First-principles data

Compound, Space group, System, Theory, Result, experiment
HfWVTe6, P3m1, -, MN15-L, net magnetic moment μ 0.16 μB per atom, -
ordered Na2Li2Hf0.5Ti0.5O4, P-1, -, HSE03, calculated bandgap energy 4.19 eV, -
NS2, P-1, at 4.5 GPa, DFT (LDA), atomic volume 14.6 Å³ per atom, -
ZnYAlSeTe3, P1, -, MACE-MPA-0 (machine-learned potential), minimum optical phonon frequency ω_min at the Γ point (imaginary modes negative) 47.62 cm⁻¹, -
Sr2SiS4, P21/m, -, DFT-PBEsol, atomic volume 23.7 Å³ per atom, -
NaLiSnTeO6, R3, -, DD-PBE0, calculated bandgap energy 5.95 eV, -
ordered Sr0.5Ca0.5Co2N2, I422, -, DFT-r2SCAN, atomic volume 14.4 Å³ per atom, -
MgCd2Hg2S5, R3m, -, DFT-PBEsol, hole effective mass (harmonic mean over directions) 0.180 m0, -
strontium scandate (SrSc2O4), C2/m, -, r2SCAN+D3(BJ), electron effective mass m* 1.86 m0, -
antiperovskite Ba3SnO, Pm-3m, -1.5% biaxial strain in the (001) plane, SCAN+rVV10, atomic volume 31.4 Å³ per atom, unstrained Ba3SnO (Pm-3m): volume 32.34 Å³/atom (diffraction)
IrSn2, Fm-3m, -, HSE12s, atomic volume 21.1 Å³ per atom, volume 21.22 Å³/atom (diffraction)
C2H6Zn, P21/c, -, HSE06+D3, calculated bandgap energy 5.46 eV, -